Calculated properties

Compound	Space group	System	Theory	Volume [Å³ per atom]	measured
CaC2-I	I4/mmm	-	DFT (LDA)	14.8	CaC2 (P-1): volume = 16.32 Å³/atom (diffraction)
CuPt-ordered InP₀.₅As₀.₅	#160	-	PET-OMAD-S (machine-learned potential)	26.8	-
YBi2O4Cl	P4/mmm	-	optB88-vdW	17.4	volume = 16.46 Å³/atom (diffraction)
fcc Ir	Fm-3m	+2.4% uniaxial strain along [001]	MEAM (force field)	14.3	unstrained Ir (Fm-3m): volume = 14.15 Å³/atom (diffraction)
TiSiC2	P3m1	-	DFT-PBEsol	11.5	-
RhCu	#123	-	PET-OMAD-S (machine-learned potential)	12.5	-
cubic Rb₂S	-	at 8 gigapascals	revPBE+D3(BJ)	30.1	Rb2S (Fm-3m) at ambient pressure: volume = 37.31 Å³/atom (diffraction)
rock-salt NbC	#225	-	DFT-PBE	11.3	volume = 11.16 Å³/atom (diffraction)